Simulation summary

crystal; symmetry; method; result; measured
CoPtAl2; P4/mmm; HSE06; near-Fermi-level density of states (DOS, window half-width ≈ 0.4 eV) 0.200 states/eV per atom; -
orthorhombic CMn₃Sn; Cmcm; r²SCAN; "near-Fermi-level density of states (DOS, window half-width ≈ 0.4 eV) 0.485 states/eV per atom; spin polarization near the Fermi level -25.23 %; maximum site-projected spin moment 3.259 μB"; CMn3Sn (Pm-3m): ordered moment 2.3 μB (for Mn, give or take 0.1, the larger of two different Mn moments, at 6 K, by neutron diffraction, on a powder)